Calculated properties

## L12 TiPt₃, at a pressure of 12 GPa
HSE06 results
cell volume per atom: 14.3 Å3/atom
measured: TiPt3 (Pm-3m) at ambient pressure: volume = 14.80 Å³/atom (diffraction)

## orthorhombic ReCrB₂ (space group Amm2, No. 38)
HSE06 results
cell volume per atom: 9.0 Å3/atom

## tetragonal Ba₃Ti₂Se₆ (space group I4/mmm, No. 139)
MACE-MPA-0 (machine-learned potential) results
cell volume per atom: 29.8 Å3/atom

## rhombohedral Ba₂LaRuO₆ (space group R3̄, No. 148), -1.5% biaxial strain parallel to (0001)
r²SCAN results
remark: not the ground state
cell volume per atom: 15.5 Å3/atom
measured: unstrained Ba2LaRuO6 (P-1): volume = 15.59 Å³/atom (diffraction)

## tetragonal MgHg₂WN₄ (space group I4̄2m, No. 121)
GGA-PBEsol results
cell volume per atom: 14.7 Å3/atom

## cubic Fe₂Rh (space group Fd3̄m, No. 227)
SevenNet-l3i5 (machine-learned potential) results
cell volume per atom: 12.3 Å3/atom

## tetragonal NbSi₅Mo₂Ru₄ (space group I4/mmm, No. 139)
GGA-PBEsol results
cell volume per atom: 13.3 Å3/atom

## orthorhombic Ga₄PAsSb₂ (space group Pmm2, No. 25)
LDA results
cell volume per atom: 24.2 Å3/atom

## C15 LaRh₂
rVV10 results
cell volume per atom: 19.6 Å3/atom
measured: volume = 18.49 Å³/atom (diffraction)

## monoclinic Cs₂Cd₂OSe₂ (space group C2/m, No. 12)
LDA results
cell volume per atom: 27.3 Å3/atom

## triclinic CsKBi₂O₅ (space group P1, No. 1)
GGA-PBEsol results
remark: doubtful
cell volume per atom: 22.6 Å3/atom

## BaSr4N2S2 (space group C2/m)
HSE06 results
cell volume per atom: 26.0 Å3/atom

## monoclinic TaNbAsSb (space group Pc, No. 7)
HSE06 results
cell volume per atom: 19.1 Å3/atom

## rhombohedral Hf₂C (space group R3̄m, No. 166)
r²SCAN results
cell volume per atom: 16.3 Å3/atom

## monoclinic Y₂O₂IBr (space group C2/m, No. 12)
MACE-MPA-0+D3(BJ) (machine-learned potential) results
cell volume per atom: 22.3 Å3/atom

## monoclinic SrSn₅Te₆ (space group C2/m, No. 12)
PET-OMat-S (machine-learned potential) results
cell volume per atom: 34.0 Å3/atom

## Mg2STe (space group R3m), +4.5% biaxial strain in the (0001) plane
r²SCAN results
cell volume per atom: 29.4 Å3/atom

## rhombohedral InGa₄As₂Sb₃ (space group R3m, No. 160), -1.5% strain applied along the [0001] axis
r²SCAN results
cell volume per atom: 27.3 Å3/atom

## tetragonal ZnSnP₂ (space group P4̄m2, No. 115)
PET-MAD-S 1.6 (machine-learned potential) results
cell volume per atom: 22.7 Å3/atom

## trigonal SiP (space group P3̄m1, No. 164)
rev-vdW-DF2 results
cell volume per atom: 20.5 Å3/atom
measured: SiP (Cmc21): volume = 20.64 Å³/atom (293 K, diffraction)

## cubic Na₂HgTe (space group Fm3̄m, No. 225)
LDA results
cell volume per atom: 24.9 Å3/atom

## trigonal BiSCl (space group P3m1, No. 156)
HSE06+D3 results
cell volume per atom: 28.7 Å3/atom
measured: BiSCl (Pnma): volume = 25.79 Å³/atom (diffraction)

## cubic MgAu₂Al (space group Fm3̄m, No. 225)
r2SCAN+rVV10 results
cell volume per atom: 16.5 Å3/atom

## rhombohedral HgZn₃Se₂Te₂ (space group R3m, No. 160)
r2SCAN+rVV10 results
cell volume per atom: 26.8 Å3/atom

## orthorhombic BaSrCuAs₂ (space group Cmc2₁, No. 36)
r²SCAN results
remark: doubtful: it relaxed to a cell whose proportions differ from the given one's by over 8%
cell volume per atom: 29.2 Å3/atom

## tetragonal BeSe (space group P4₂/mnm, No. 136), -2% strain applied along the [001] axis
GFN1-xTB (tight binding) results
cell volume per atom: 17.7 Å3/atom

## Sn7Se5Te2 (space group R-3m)
GGA-PBEsol results
cell volume per atom: 27.5 Å3/atom

## tetragonal La₂RuGaSb (space group P4/mmm, No. 123)
r2SCAN+rVV10 results
cell volume per atom: 27.8 Å3/atom

## MgTi2Au3 (space group P4/mmm)
GGA-PBEsol results
cell volume per atom: 16.7 Å3/atom

## tetragonal LiKSSe₄ (space group I4̄, No. 82)
r²SCAN results
cell volume per atom: 30.6 Å3/atom

## cubic CsRbKIrBr₆ (space group F4̄3m, No. 216)
MS-PBEl results
cell volume per atom: 37.5 Å3/atom

## CaF2-type CrO₂
LDA results
cell volume per atom: 8.2 Å3/atom
measured: CrO2 (P42/mnm): volume = 9.50 Å³/atom (diffraction)